Formula & Symmetry & System & measured & Functional & Remark & Result \\
\hline
CdZn2S3 & P3m1, no. 156 & - & - & PBE & - & calculated largest spacing between adjacent energy levels near the Fermi level 1.399 eV; calculated energy of the lowest unoccupied state relative to the highest occupied state 1.399 eV \\
cubic potassium metatantalate & - & neutral tantalum vacancy (V_Ta), 40-atom simulation cell & undoped KTaO3 (Pm-3m): band gap = 3.5 eV (powder, diffuse reflectance) & HSEsol & doubtful: the moment doesn't fit the electron count, so bands are partly filled on this k-mesh & calculated largest spacing between adjacent energy levels near the Fermi level 1.294 eV; calculated energy of the lowest unoccupied state relative to the highest occupied state 0.000 eV; total spin moment m_s of the cell 4 μ_B; maximum spin magnetic moment on a single atom 0.480 μ_B \\
MgZn3O4 & Pm-3m, no. 221 & neutral antisite magnesium on the zinc sublattice (Mg_Zn), 32-atom simulation cell & Mg0.25Zn0.75O (alloy, wurtzite, P63mc): band gap = 3.8 eV (film, 300 K, optical absorption) & PBE+D3 & - & calculated largest spacing between adjacent energy levels near the Fermi level 1.128 eV; calculated energy of the lowest unoccupied state relative to the highest occupied state 1.128 eV \\
SnGeSi2O8 & Cmmm, no. 65 & neutral oxygen vacancy (V_O) (next to 1 O, 2 Si and 1 Sn), 24-atom simulation cell & - & HSE06 & - & calculated largest spacing between adjacent energy levels near the Fermi level 3.491 eV; calculated energy of the lowest unoccupied state relative to the highest occupied state 3.491 eV \\
SnO2 & P3121 & Ga substituting for Sn, 16.7% Ga & SnO2 (P42/mnm): band gap = 3.6 eV (n-type) & HSE06 & - & calculated largest spacing between adjacent energy levels near the Fermi level 2.573 eV; calculated energy of the lowest unoccupied state relative to the highest occupied state 2.573 eV; total spin moment m_s of the cell 1 μ_B; maximum spin magnetic moment on a single atom 0.463 μ_B \\
Ga4P2AsSb & Amm2 & Si substituting for As, 1 in 4 & - & r²SCAN & - & calculated largest spacing between adjacent energy levels near the Fermi level 0.621 eV; calculated energy of the lowest unoccupied state relative to the highest occupied state 0.000 eV \\
Ge4SSe2Te & R3m, no. 160 & - & - & optB88-vdW & - & calculated largest spacing between adjacent energy levels near the Fermi level 0.498 eV; calculated energy of the lowest unoccupied state relative to the highest occupied state 0.498 eV \\
Ga2TeSe & P-3m1, no. 164 & - & GaTe0.5Se0.5 (alloy, monoclinic, C2/m): band gap = 1.8 eV (nanostructure, photoluminescence) & HSE06 & - & calculated largest spacing between adjacent energy levels near the Fermi level 1.153 eV; calculated energy of the lowest unoccupied state relative to the highest occupied state 1.153 eV \\
InAlBN3 & Cm, no. 8 & neutral antisite aluminum on the indium sublattice (Al_In) (site 2 of 2), 36-atom simulation cell & - & HSE06@PBE & - & calculated largest spacing between adjacent energy levels near the Fermi level 2.257 eV; calculated energy of the lowest unoccupied state relative to the highest occupied state 2.257 eV \\
K2Ag2SiGeO6 & C2, no. 5 & - & - & HSE06 & - & calculated largest spacing between adjacent energy levels near the Fermi level 2.691 eV; calculated energy of the lowest unoccupied state relative to the highest occupied state 2.691 eV \\
GeSi3O8 & Cmmm & Sb substituting for Si (site 1 of 2), 1 in 6 & - & HSE06 & - & calculated largest spacing between adjacent energy levels near the Fermi level 3.093 eV; calculated energy of the lowest unoccupied state relative to the highest occupied state 0.000 eV \\
GeSiO4 & P21, no. 4 & neutral silicon vacancy (V_Si), 24-atom simulation cell & - & HSE06@PBE & doubtful & calculated largest spacing between adjacent energy levels near the Fermi level 2.415 eV \\
Sc3AlN4 & Pmmm & neutral Sc-on-Al antisite, under +0.75% of biaxial strain in the (100) plane ({110} on the underlying cubic axes), 32-atom cell & - & HSE06 & - & calculated largest spacing between adjacent energy levels near the Fermi level 1.213 eV; calculated energy of the lowest unoccupied state relative to the highest occupied state 1.213 eV \\
BiBr3 & C2/m & Si substituting for Bi, 1 in 8 & - & PBEsol+D3 & - & calculated largest spacing between adjacent energy levels near the Fermi level 1.464 eV; calculated energy of the lowest unoccupied state relative to the highest occupied state 0.235 eV \\
InGa3Se3S & P3m1, no. 156 & - & - & PBE+D3(BJ) & - & calculated largest spacing between adjacent energy levels near the Fermi level 0.788 eV; calculated energy of the lowest unoccupied state relative to the highest occupied state 0.788 eV \\
Zn2SSe & P3m1 & under +3% of biaxial strain in the (0001) plane & - & PBEsol & - & calculated largest spacing between adjacent energy levels near the Fermi level 1.409 eV; calculated energy of the lowest unoccupied state relative to the highest occupied state 1.409 eV \\